Simulation summary

compound	space group	system	experiment	theory	remark	result
AgBr6Cs2P	Fm-3m, #225	-	-	AM05	-	hole mass (harmonic mean over directions) 0.376 m_e
Mg2SeTe3Zn2	R3m, #160	+1% [11-20] uniaxial strain	-	r²SCAN	-	theoretical smallest direct gap 2.035 eV
zinc-blende GaN	-	-	GaN (P63mc): volume 11.52 Å³/atom (diffraction)	MS-B86bl	-	volume 11.5 Å³ per atom
GeF4	I-43m	at 6 GPa	-	MACE-MPA-0+D3(BJ) (machine-learned potential)	-	lowest optical phonon at the zone centre (negative if imaginary) 172.7 cm⁻¹
9R-BaRuO3	R-3m	-	-	vdW-DF3-opt1	doubtful: the average over energy may be far from the value at the Fermi level itself, and can even change the other way	density of states within about 0.4 eV of the Fermi level 0.601 states/eV per atom
GeHf2O8Sn	Cmmm, #65	-	-	rSCAN	-	formation energy -2.88 eV per atom
trigonal BaSi2	-	+1.2% [0001] uniaxial strain	-	PET-OMat-S (machine-learned potential)	-	lowest optical phonon at the zone centre (negative if imaginary) 137.1 cm⁻¹
intermetallic Ti2NbAl3	P-6m2, #187	-	-	MACE-MPA-0 (machine-learned potential)	-	bulk modulus 131 GPa
ordered ZnSe0.75Te0.25	I-42m, #121	-	-	Stillinger-Weber (force field)	-	volume 24.3 Å³ per atom
intermetallic SrYPb4	I-4m2, #119	-	-	HSE	without LO-TO splitting	highest zone-center phonon frequency 126 cm⁻¹
hcp Cd	P6_3/mmc, #194	-0.75% [11-20] uniaxial strain	unstrained Cd (P63/mmc): volume 21.59 Å³/atom (diffraction)	rSCAN	-	volume 21.8 Å³ per atom
BaSrGe2O6	Fm-3m	-	-	PBEsol+D3(BJ)	-	volume 11.5 Å³ per atom
titanium iridium bismuth antimonide (Ti2Ir2BiSb)	P-4m2, #115	-	-	B3PW91	-	theoretical band gap 2.02 eV
PtS2Se2Sn	P-3m1, #164	under biaxial strain of +2% in the (0001) plane	-	LDA	-	density of states within about 0.2 eV of the Fermi level 0.148 states/eV per atom
Al2As3In3P2	Imm2, #44	+3% [100]/[001] shear strain	-	HSE	-	mean distance to the nearest neighbour 2.505 Å; shortest distance from P to its first shell of neighbours 2.404 Å; longest distance from P to its first shell of neighbours 2.561 Å
niobium ruthenium silicide (NbRu3Si4)	R3, #146	cell parameters taken from NbCo3Si4	-	MACE-MPA-0 (machine-learned potential)	-	lowest optical phonon at the zone centre (negative if imaginary) 163.2 cm⁻¹
zirconium iron oxide (Zr3FeO)	Pm-3m, #221	cell parameters taken from Zr3TiO	-	r²SCAN	without LO-TO splitting	highest zone-center phonon frequency 489 cm⁻¹
Cl2F4K2Pt	I4/mmm, #139	-	-	optB88-vdW	-	mean electron effective mass 0.68 electron masses
Ba2H3I	P-3m1	-	-	GGA-PBEsol	without LO-TO splitting	highest zone-center phonon frequency 870 cm⁻¹
hafnium selenide (Hf2Se)	P6_3/mmc, #194	-	-	WC	-	volume 20.4 Å³ per atom
intermetallic PtAl3	P2_1/m, #11	-	-	LDA	-	volume 15.3 Å³ per atom
Pd2PtSe3Te3	R3, #146	-	-	GGA-PBEsol	-	theoretical band gap 0.00 eV
tantalum silicide (Ta2Si)	P-3m1, #164	under biaxial strain of -1% in the (10-10) plane	-	GGA-PBEsol	-	volume 17.1 Å³ per atom
LaYMn2Rh2P4	C222	-	-	r²SCAN	-	lowest optical phonon at the zone centre (negative if imaginary) 79.19 cm⁻¹